{"compound": "wurtzite BeO", "space_group": "P63mc", "system": "-1% uniaxial strain along [1-100]", "measured": "unstrained BeO (P63mc): volume = 6.90 Å³/atom (diffraction)", "method": "Tersoff (force field)", "mean atomic volume [Å^3/atom]": 7}
{"compound": "PdAuSn", "space_group": "F-43m", "method": "hybrid DFT (HSE06)", "mean atomic volume [Å^3/atom]": 21}